First-principles data

| Crystal | Symmetry | Theory | Remark | Result | experiment |
|---|---|---|---|---|---|
| VOF | P4_12_12, tetragonal | r2SCAN+rVV10 | - | volume 11 Å³/atom | - |
| Al2Mg2Se3S2 | P-3m1, trigonal | r2SCAN+rVV10 | - | step in the vacuum level across a free layer 0.00 eV | - |
| PtErGe | Pnma, orthorhombic | GGA-PBE | 4f moments left out | net moment 0.0 μB/atom | - |
| (C2H3N3)2(I2) | P-1, triclinic | r2SCAN+D4 | - | net moment 0.0 μB/atom | - |
| BiPbTi6 | Pm-3, cubic | GGA-PBEsol | - | net moment 0.0 μB/atom | - |
| Rb2P3 | Fmmm, orthorhombic | r2SCAN+rVV10 | - | net moment 0.0 μB/atom | - |
| Ru4Nb3Ti | Im-3m, cubic | GGA-PBE | - | volume 16 Å³/atom | - |
| BaP2N4 | P-31m, trigonal | r2SCAN+U ΔSCF, scaled to measurement | - | estimated energy of Eu²⁺'s lowest 4f-5d absorption 3.12 eV | - |
| Ti6InAlN2 | Fm-3m | r²SCAN | - | net moment 0.0 μB/atom | - |
| NaCl-type KI | - | r2SCAN+rVV10 | - | volume 43 Å³/atom | volume = 43.78 Å³/atom (diffraction) |
| MnV2O6 | P21/c | r2SCAN+U | - | density 4.44 g/cm³; energy above competing phases 57 meV/atom | - |
| Sr2ScPaO6 | I4/m | GGA-PBE | - | energy of formation -3.3 eV/atom | - |
| rhodochrosite (MnCO3) | - | PBEsol+U+V (U and V by linear response) | - | largest moment of an atom by PBEsol+U+V 4.31 μB | - |
| AgSO4 | Ibam, orthorhombic | r²SCAN | - | density 4.13 g/cm³; energy above competing phases 20 meV/atom; cohesive energy 3.86 eV/atom | - |
| double perovskite RuLa2NaO6 | - | r²SCAN | - | density 6.22 g/cm³; energy above competing phases -40 meV/atom; cohesive energy 5.87 eV/atom | - |
| Cu2O5Se | C2/m, monoclinic | r2SCAN+rVV10 | - | volume 12 Å³/atom | - |
| Ni4La4O11 | C2/c, monoclinic | r2SCAN+U | - | volume 12 Å³/atom | - |
| C3N | R-3m, rhombohedral | HSE | - | theoretical least direct gap 2.07 eV | - |
| Sn2Cd2Ba | I4/mmm, tetragonal | r²SCAN | - | theoretical band gap 0.0 eV | - |
| B3 AlP | - | r²SCAN | - | volume 21 Å³/atom | - |
| Pb4InCs2 | I422, tetragonal | r²SCAN | - | density 5.76 g/cm³; energy above competing phases 57 meV/atom; cohesive energy 2.40 eV/atom | - |
| GdKSiS4 | P2_1, monoclinic | r²SCAN | - | density 3.33 g/cm³; energy above competing phases -45 meV/atom; cohesive energy 4.69 eV/atom | - |
| CaBaAs | I4/mmm, tetragonal | HSE | - | theoretical band gap 0.0 eV | - |
| Os4ReTa3B2 | P4/mbm, tetragonal | GGA-PBE | - | net moment 0.0 μB/atom | - |